formula, symmetry, system, measured, method, calculated energy band gap [eV]
CaMg2Sb2, #164, "(10-11) surface, 14.2 Å thick layer", -, PBEsol, 0.8
MgZn3S4, #156, "(11-20) surface, 9.6 Å thick layer", "Zn0.75Mg0.25S (alloy, P63mc): band gap = 3.95 eV (film, 300 K, optical transmission)", HSE06@PBE, 3.9
ReSSe, #2, -, "ReSSe (alloy, P-1): optical gap = 1.39 eV (exciton peak in optical absorption)", rev-vdW-DF2, 1.1
Ga3PAs2, #44, "(100) surface, 5.9 Å thick layer", -, HSE06@PBE, 0.8